First-principles data

Within PBEsol, FeCuP (P4/nmm) is found to have a mean atomic volume of 12 Å^3/atom. Within r2SCAN, K₂NaLiZn₂Te₄ (No. 21) is found to have a mean atomic volume of 30 Å^3/atom. NbMoCN (R3m) was studied in HSE06, where its mean atomic volume equals 11 Å^3/atom. IrNiSi2 (Pmm2) was studied in PET-OMat-S (machine-learned potential), where its mean atomic volume equals 13 Å^3/atom. Within PET-OMat-S (machine-learned potential), Cu2O (Pn-3m) (-3% uniaxial strain along [110]) is found to have a mean atomic volume of 13 Å^3/atom. As measured, unstrained Cu2O (Pn-3m) has a volume of 12.96 Å³/atom (diffraction). Within mBEEF, CaSnF₆ (No. 12) is found to have a mean atomic volume of 19 Å^3/atom. Mg3SSeTe (Cm) was studied in mBEEF, where its mean atomic volume equals 27 Å^3/atom. Ga₂AlTe₃ (No. 12) ([010] axis strained uniaxially by -2.4%) was studied in PET-OMat-S+D3(BJ) (machine-learned potential), where its mean atomic volume equals 30 Å^3/atom.